Simulation summary

compound, symmetry, case, theory, remark, result, measured
Pb2TiNbO6, "Amm2, #38", -, optB86b-vdW, -, "near-Fermi-level density of states (DOS, window half-width ≈ 0.2 eV) 0.278 states/eV per atom", -
PbSn, "I-4m2, #119", -, PW91, -, "near-Fermi-level density of states (DOS, window half-width ≈ 0.2 eV) 0.586 states/eV per atom; mean Fermi speed 11.48 10⁵ m/s", -
Ge2SbGaTe5, "P3m1, #156", uniaxial strain ε = +1.2% along [0001], AM05, -, "near-Fermi-level density of states (DOS, window half-width ≈ 0.2 eV) 0.299 states/eV per atom", -
FePtNi6, "Pmm2, #25", (001) in-plane biaxial strain of +1.5%, GGA-PBEsol, -, "near-Fermi-level density of states (DOS, window half-width ≈ 0.2 eV) 1.294 states/eV per atom; spin polarisation in the vicinity of the Fermi level -69.65 %; largest local magnetic moment (spin contribution) 2.877 μB; strain energy 5.532 meV/atom; direction-averaged in-plane stress σip (positive for tension) 5.166 GPa", -
SrZn2Sb2, "P-3m1, #164", under 2 GPa, GGA-PBE, doubtful, "near-Fermi-level density of states (DOS, window half-width ≈ 0.2 eV) 0.038 states/eV per atom", -
OsAgS3, "R3c, #161", (0001) in-plane biaxial strain of +1%, revPBE, -, "near-Fermi-level density of states (DOS, window half-width ≈ 0.2 eV) 0.697 states/eV per atom", -
Ni2InSb, "P2_1, #4", under 12 GPa, r²SCAN, -, "near-Fermi-level density of states (DOS, window half-width ≈ 0.2 eV) 0.375 states/eV per atom", -
VSnS4, "Cmmm, #65", under 3 GPa, r²SCAN, -, "near-Fermi-level density of states (DOS, window half-width ≈ 0.2 eV) 0.251 states/eV per atom; spin polarisation in the vicinity of the Fermi level 68.29 %; largest local magnetic moment (spin contribution) 1.285 μB", -
PtNi3Ge4, "Pm, #6", (100) in-plane biaxial strain of -0.5%, r²SCAN, -, "near-Fermi-level density of states (DOS, window half-width ≈ 0.2 eV) 0.324 states/eV per atom", -
Li4NbO4, "I4/m, #87", "biaxially strained by +3% in the (001) plane, cell otherwise fixed", GGA-PBEsol, -, "near-Fermi-level density of states (DOS, window half-width ≈ 0.2 eV) 0.031 states/eV per atom; strain energy 9.344 meV/atom; direction-averaged in-plane stress σip (positive for tension) 5.034 GPa", -
PtPdSi2, "Pmn2_1, #31", uniaxial strain ε = -2% along [100], GGA-PBEsol, -, "near-Fermi-level density of states (DOS, window half-width ≈ 0.2 eV) 0.235 states/eV per atom; strain energy 2.371 meV/atom; uniaxial stress σ (positive in tension) -2.635 GPa", -
B2 LiMg, Pm-3m, -, PBE+D3(BJ), -, "near-Fermi-level density of states (DOS, window half-width ≈ 0.2 eV) 0.401 states/eV per atom; mean Fermi speed 9.282 10⁵ m/s; Voigt–Reuss–Hill shear modulus 19.64 GPa; VRH-averaged elastic modulus E 48.27 GPa; elastic stiffness c11 41.96 GPa; elastic stiffness c12 23.50 GPa", -
Ni2NF, "P-4m2, #115", -, DFT-LDA, doubtful, "near-Fermi-level density of states (DOS, window half-width ≈ 0.2 eV) 0.325 states/eV per atom", -
dicobalt silicide, "Fm-3m, #225", -, RPBE, -, "near-Fermi-level density of states (DOS, window half-width ≈ 0.2 eV) 1.434 states/eV per atom; mean Fermi speed 2.790 10⁵ m/s; spin polarisation in the vicinity of the Fermi level -54.38 %; largest local magnetic moment (spin contribution) 0.436 μB", -
MoReS4, "R3m, #160", -, r²SCAN+D3(BJ), -, "near-Fermi-level density of states (DOS, window half-width ≈ 0.2 eV) 0.594 states/eV per atom", -
MnCoNiAl, "P4mm, #99", shear strain of +2.25% between the [110] and [001] directions, r²SCAN, -, "near-Fermi-level density of states (DOS, window half-width ≈ 0.2 eV) 0.348 states/eV per atom; mean Fermi speed 4.563 10⁵ m/s; spin polarisation in the vicinity of the Fermi level 16.03 %; largest local magnetic moment (spin contribution) 3.456 μB", -
NaGaS2, "P-6m2, #187", -, r²SCAN+rVV10, -, "near-Fermi-level density of states (DOS, window half-width ≈ 0.2 eV) 0.607 states/eV per atom", -
HfSc3N4, "Pm-3m, #221", -, GGA-PBE, -, "near-Fermi-level density of states (DOS, window half-width ≈ 0.2 eV) 0.149 states/eV per atom; Voigt–Reuss–Hill shear modulus 173.7 GPa; VRH-averaged elastic modulus E 413.1 GPa; elastic stiffness c11 453.1 GPa; elastic stiffness c12 105.3 GPa; elastic stiffness c44 173.7 GPa", -
IrCoNiSi6, "P3m1, #156", -, GGA-PBEsol, -, "near-Fermi-level density of states (DOS, window half-width ≈ 0.2 eV) 0.240 states/eV per atom", -
ZrTiMo2Si4, "Pmm2, #25", uniaxial strain ε = +1% along [001], DFT-LDA, -, "near-Fermi-level density of states (DOS, window half-width ≈ 0.2 eV) 0.630 states/eV per atom", -
CsCl-type ZrRu, -, -, GGA-PBE, -, "near-Fermi-level density of states (DOS, window half-width ≈ 0.2 eV) 0.303 states/eV per atom; mean Fermi speed 5.966 10⁵ m/s; directionally averaged bare plasma frequency 4.660 eV; orientation-averaged ρλ product 17.29 10⁻¹⁶ Ω m²", -
B20 manganese silicide, "P2_13, #198", (001) in-plane biaxial strain of -0.75%, DFT-LDA, -, "near-Fermi-level density of states (DOS, window half-width ≈ 0.2 eV) 0.918 states/eV per atom; spin polarisation in the vicinity of the Fermi level -10.50 %; largest local magnetic moment (spin contribution) 0.698 μB", "unstrained MnSi (cubic B20, P213): ordered moment 0.4 μB (for Mn, 0 K)"
WTiO4, Cmmm, -, GGA-PBE, -, "near-Fermi-level density of states (DOS, window half-width ≈ 0.2 eV) 0.639 states/eV per atom", -
WReO6, "P4/mmm, #123", (001) in-plane biaxial strain of -1.2%, GGA-PBE, -, "near-Fermi-level density of states (DOS, window half-width ≈ 0.2 eV) 0.166 states/eV per atom; strain energy 8.622 meV/atom; direction-averaged in-plane stress σip (positive for tension) -8.408 GPa", -
gallium bismide, "Pm-3m, #221", -, GGA-PBEsol, -, "near-Fermi-level density of states (DOS, window half-width ≈ 0.2 eV) 0.541 states/eV per atom", -
Ni6InAs, "P4/mmm, #123", -, rSCAN, doubtful, "near-Fermi-level density of states (DOS, window half-width ≈ 0.2 eV) 0.590 states/eV per atom", -
Ru2B3, "P6_3/mmc, #194", -, DFT-LDA, -, "near-Fermi-level density of states (DOS, window half-width ≈ 0.2 eV) 0.196 states/eV per atom", -
vanadium mononitride, "P6_3/mmc, #194", (0001) in-plane biaxial strain of +0.5%, RPBE, -, "near-Fermi-level density of states (DOS, window half-width ≈ 0.2 eV) 0.385 states/eV per atom; mean Fermi speed 2.833 10⁵ m/s", -
theta-CuGa2, "P4/mmm, #123", (001) in-plane biaxial strain of -2.25%, GGA-PBEsol, -, "near-Fermi-level density of states (DOS, window half-width ≈ 0.2 eV) 0.254 states/eV per atom; mean Fermi speed 11.07 10⁵ m/s; direction-averaged in-plane stress σip (positive for tension) -3.843 GPa", -
CaLaSn2O6, "R32, #155", -, GGA-PBE, -, "near-Fermi-level density of states (DOS, window half-width ≈ 0.2 eV) 0.117 states/eV per atom", -
molybdenum, "P6_3/mmc, #194", -, GGA-PBE, -, "near-Fermi-level density of states (DOS, window half-width ≈ 0.2 eV) 1.324 states/eV per atom", -
AgSbF2Br2, P4mm, -1% biaxial strain in the (001) plane, DFT-LDA, doubtful: it relaxed to a cell whose proportions differ from the given one's by over 8%, "near-Fermi-level density of states (DOS, window half-width ≈ 0.2 eV) 0.097 states/eV per atom; strain energy 1.007 meV/atom; direction-averaged in-plane stress σip (positive for tension) -0.932 GPa", -